Simulation summary

formula	symmetry	system	theory	remark	result	experimental value
Nb2MnIn	P4/mmm	-1% biaxial strain in the (001) plane	revTPSS	-	DOS near EF (about ±0.2 eV) 0.730 states/eV per atom; mean magnitude of the group velocity on the Fermi surface 3.647 10⁵ m/s	-
orthorhombic CrTe5	Cmmm	-	SevenNet-0 (machine-learned potential)	without LO-TO splitting	highest optical phonon frequency at Γ 194 1/cm	-
gamma-WO3	-	under biaxial strain of +0.5% in the (010) plane	HSE06 hybrid DFT	doubtful: the result may have an error that comes from the set-up or the analysis	electron effective mass m* 0.41 m_0	unstrained WO3 (P21/c): electron mass = 0.9 m_e (298 K, approximate value)
N	P-1	-0.75% uniaxial strain along [010]	r2SCANh	-	computed VBM–CBM gap 8.4 eV	N2 (Pa-3): optical gap = 8.5 eV (film, 6 K, VUV absorption)